First-principles data

We ran HSE06 on Ge2SeS (P2_1/m) and found that its computed least direct gap is 1.55 eV. When Ge2SeS (alloy, Pnma) is measured, the smallest direct gap is 1.38 eV (polarised absorption and photoreflectance).

When Si2ON2 (Cmc21) is calculated with HSE06, the computed least direct gap is 6.58 eV, the density is 2.80 g/cm³ and the energy above competing phases is -28 meV/atom. As measured, Si2ON2 (Cmc21) has a density of 2.84 g/cm³ (sinoite, calculated density).

When Ca3SnF2 (Pnma) is calculated with HSE06, the computed least direct gap is 1.45 eV.

We ran HSE06 on MgMo2O4 (F-43m) and found that its computed least direct gap is 2.84 eV, its computed band gap with spin-orbit coupling is 2.55 eV, its density is 6.05 g/cm³ and its energy above competing phases is 126 meV/atom.